PBEsol+DMFT run on Mo3Ir (Pm-3n), Hf substituting for Mo, 16.7% Hf finished: largest lasting moment of a d shell in the paramagnet = 0.149 μB, largest instantaneous moment of a d shell = 1.778 μB
DFT (r2SCAN) run on SrInN, (100)-oriented film, about 10 Å thick (on the ordered crystal's own axes), with Ag for the outermost In finished: theoretical band gap = 0.0 eV
PET-OMat-S (machine-learned potential) run on cubic Ca8ZnCd3Si4 (Pm-3m, #221) finished: shear modulus (Hill average) = 25.89 GPa, Young's modulus (Hill average) = 63.21 GPa, highest zone-centre vibration of the computed cell = 211.2 cm⁻¹, energy of mixing from Ca2ZnSi and Ca2CdSi in the Fm-3m structure = 0.583 meV/atom, Poisson's ratio (Hill average) = 0.221, longitudinal speed of sound in a polycrystal = 4.572 km/s
HSE12s run on monoclinic SbAlTe3 (P21/m, #11), (010) surface plane, 6.1 Å film (remark: doubtful: it includes the strain energy of another functional's geometry) finished: surface energy = 0.2 J/m2
DFT (r2SCAN) run on orthorhombic Ca2Mg2CuSe5 (Imm2, #44) finished: volume = 22 Å³/atom
hybrid DFT (HSE06) run on tetragonal La2Rh2Pd4B (P4/mmm, #123), indium atom occupying a palladium lattice site (In_Pd) (13-fold site), 1 in 16 finished: substitution energy = 1.1 eV
Hartree-Fock run on triclinic K2AuMnBr6 (P-1, #2), cesium atom occupying a potassium lattice site (Cs_K), 1 in 6 finished: net spin moment of the cell = 12 μB, largest spin moment on one atom = 4.495 μB
r2SCAN+SOC run on tetragonal La5Ag4Sn (P4/mmm, #123), (101) surface plane, 14.6 Å film finished: density of states within about 0.2 eV of the Fermi level = 0.886 states/eV per atom
hybrid DFT (HSE06) run on Y2Pd4Ga3Ge (P-4m2), neutral Pd-on-Ga antisite (5-fold site), 30-atom cell finished: density of states within about 0.4 eV of the Fermi level = 0.412 states/eV per atom
DFT (r2SCAN) run on monoclinic NaLi2AgIn2Ga2S8 (C2, #5) finished: energy of formation = -1.0 eV/atom
BEEF-vdW run on orthorhombic Ru2Cl5Br (Amm2, #38), selenium atom occupying a chlorine lattice site (Se_Cl) (site 1 of 3), 1 in 20 (remark: doubtful: it includes the strain energy of another functional's geometry) finished: substitution energy = 0.9 eV
DFT (r2SCAN) run on chalcopyrite AgAlSe2 (I-42d) finished: elastic constant C44 = 21.40 GPa, Poisson's ratio (Hill average) = 0.365, longitudinal speed of sound in a polycrystal = 4.103 km/s, transverse speed of sound in a polycrystal = 1.891 km/s, elastic Debye temperature = 218.2 K
r2SCAN+D3(BJ)-ATM run on hexagonal V2CGe (P63/mmc, #194), (11-20) surface plane, 5.9 Å film finished: density of states within about 0.2 eV of the Fermi level = 0.713 states/eV per atom
PET-OMat-S (machine-learned potential) run on tetragonal Nb4O5 (P42/nmc, #137) finished: volume = 12 Å³/atom; vs expt.: volume = 11.83 Å³/atom (diffraction)
GAM run on tetragonal RuPt4Pd (P4/mmm, #123) finished: density of states within about 0.4 eV of the Fermi level = 1.407 states/eV per atom
DFT (r2SCAN) run on tetragonal GeSi3 (P-4m2, #115), tin atom occupying a silicon lattice site (Sn_Si) (site 3 of 4), 1 in 24 finished: substitution energy = 0.6 eV